InVO4 (Cmcm)
functional: r2SCAN
mean atomic volume: 13.6 Å³/atom
measured: volume 13.53 Å³/atom (diffraction)

CsLi2Bi (Pmmn)
functional: G0W0@HSE06 with spin-orbit coupling
E_inv (G0W0, negative for inverted bands): 1.14 eV
G0W0 class margin: 1.14 eV